Simulation summary

| Compound | Space group | System | experiment | Theory | Remark | Result |
|---|---|---|---|---|---|---|
| Ti4O7 | #12 | - | - | r2SCAN+rVV10 | - | lowest plasma energy ħω_p over all polarisations 0.82 eV; total solar absorptance of a smooth, flat surface 66 %; plasmonic figure of merit −ε′/ε″ at 633 nm 0.00; reflectance at 633 nm 32 %; reflectance difference between polarizations at 633 nm 27 points; visible light transmittance of a film 10 nm thick 77 % |
| K4Li3Be3(BF4)F12 | #143 | - | - | r2SCAN+rVV10 | - | magnetization M 0.00 μB per atom |
| KLiBe2Sb2 | P-3m1 | temperature: 300, grain: 50 | - | Boltzmann equation in PET-MAD, on a structure that the potential relaxed and DFT didn't | - | mean LTC at 300 K (phonon Boltzmann equation, machine-learned force field) 4.71 W/m-K; lattice thermal conductivity along the most conductive direction at 300 K from the Boltzmann transport equation with a machine-learned potential 6.46 W/m-K; lattice contribution to the thermal conductivity at 300 K, minimized over direction (Boltzmann equation, ML interatomic potential) 1.22 W/m-K; max/min LTC anisotropy at 300 K (MLIP-BTE) 5.30; Tr(κL)/3 of the isotope-pure crystal at 300 K from the phonon Boltzmann equation with an ML interatomic potential 4.78 W/m-K; average fractional linewidth Γ/ω at T = 300 K from the phonon BTE with an ML potential 3.4 % |
| Pb2DyTaO6 | R3 | - | - | PBEsol, an upper bound | - | polar well depth 7.9 meV/atom; barrier height ΔE for switching the polarization from +P to −P 7.9 meV/atom |
| Ni3Sn-type ZrNi3 | - | - | volume = 13.13 Å³/atom (diffraction) | r2SCAN | - | volume 12.8 Å3/atom |
| MgBr2 | #166 | - | MgBr2 (CdI2 type, P-3m1): formation enthalpy = -524 kJ/mol | r2SCAN+rVV10 | - | formation energy from the elements -1.71 eV atom⁻¹ |
| CsBaBi | Pnma | - | - | HSE06 | - | calculated smallest direct band-gap energy Eg,dir 1.35 eV |
| CaPtP | #109 | wavelength: 800, thickness: 10 | - | PBEsol, for the best-conducting or the mean polarisation | above a zero of ε1 at 1.65 eV that is too damped to count | lowest plasmon energy for the most conductive or the average polarisation 14.29 eV |
| Cr2SnS4 | #10 | - | - | r2SCAN | - | magnetization M 0.86 μB per atom |
| WMo2Te2O15 | #9 | - | - | r2SCAN, of the electrons alone, at long wavelengths | - | refractive index (RI) 2.318; optical anisotropy Δn 0.205 |
| ReTc2C | #187 | - | - | r2SCAN with the coupling to phonons | - | electronic specific heat coefficient γ calculated with r2SCAN 6.96 mJ/(mol K²) |
| ThHg2 | #194 | - | - | r2SCAN | - | magnetization M 0.00 μB per atom |
| KSbS2 | #15 | - | band gap = 1.67 eV (polycrystal, 300 K, database entry flagged as not calculated) | HSE06 with spin-orbit coupling | - | calculated band gap Eg 2.13 eV |
| Na2PtSe2 | Cmc21 | - | - | r2SCAN+rVV10 with independent particles and r2SCAN+rVV10's gap | - | independent-particle electronic dielectric constant 7.67; spread of the absorption onset energy E_onset between polarisations 0.12 eV |
| Ag2Sr3O4Cl2 | #139 | - | - | r2SCAN, for the best-conducting or the mean polarisation | - | ħω at interband Im ε = 1 (best-conducting or mean polarization) 1.64 eV; lowest plasmon energy for the most conductive or the average polarisation 1.80 eV |
| Ba3B2Se6 | #167 | - | - | r2SCAN+rVV10 | - | formation energy from the elements -1.42 eV atom⁻¹ |
| PaB6 | #221 | - | - | r2SCAN | - | formation energy from the elements -0.41 eV atom⁻¹ |
| TiSCl | #59 | wavelength: 443, thickness: 10 | - | r2SCAN | - | CIE 1976 colour parameter b* -5; chroma 5; total solar absorptance of a smooth, flat surface 63 %; visible light transmittance of a film 10 nm thick 62 %; width of the photon-energy interval showing hyperbolic behaviour 1.41 eV; reflectance difference between polarizations at 443 nm 11 points |
| BaZnGe | #194 | - | - | r2SCAN, for the best-conducting or the mean polarisation | - | lowest plasmon energy for the most conductive or the average polarisation 10.65 eV |
| Ruddlesden-Popper Sr2TiO4 | - | - | volume = 13.58 Å³/atom (diffraction) | HSE06 | - | volume 13.5 Å3/atom |
| LiSn3 | #139 | - | - | r2SCAN | - | ρ(300 K) 33.5 μΩ·cm |
| Bi2Te | P-3m1 | - | - | PBEsol | - | magnetization M 0.00 μB per atom |
| MoP2H | R-3m | - | - | r2SCAN+rVV10 | - | ε(0) 17.6 |
| Ca4NiAu | #26 | - | - | r2SCAN | - | volume 30.4 Å3/atom |
| Si3AsP2Cl3 | #157 | - | - | HSE06 | - | calculated smallest direct band-gap energy Eg,dir 3.56 eV |
| cubic double perovskite Cs2AgInBr6 | - | - | optical gap = 2.36 eV (powder, diffuse reflectance) | evGW0 from PBE | - | minimum vertical QP gap in eigenvalue-only self-consistent GW with fixed W (evGW0) 1.74 eV |
| RhPdBe2 | #225 | pair: Pd Rh | - | a learned potential | - | minimum ΔE_swap for one atom pair (MLIP energies and geometries, no DFT relaxation) -0.02 eV; ΔE of the lowest-energy other atomic arrangement vs. the reference crystal by machine-learning force field (minimal cells, or any cell if clearly more stable than the reference, MLFF-relaxed and not DFT-relaxed) -7 meV/atom |
| TiAl2 | #139 | - | - | r2SCAN | - | formation energy from the elements -0.28 eV atom⁻¹ |
| Ta2Te | #129 | - | - | r2SCAN+D4, from the Fermi surface | - | direction-averaged plasma frequency 2.28 eV |
| LiTiTe2 | P-3m1 | - | - | r2SCAN+rVV10 | the magnetic order is undecided | highest magnetic moment on any atom 0.92 μ_B; μ0M 0.12 T; magnitude of the spin polarisation of the Fermi-level density of states 99 %; energy change from FM to the most stable non-FM ordering 2 meV per magnetic atom |
| KCaIrH6 | #216 | - | - | vdW-DF3-opt2 | - | magnetization M 0.00 μB per atom |
| Ca3B2N4 | Pm-3m | - | Ca3B2N4 (β, cubic, Im-3m): density = 2.511 g/cm³ (calculated from X-ray cell) | r2SCAN | - | crystal density 2.59 g/cm^3; E_hull (compound itself excluded from the hull) 27 meV/atom; E_coh per atom 5.53 eV atom⁻¹ |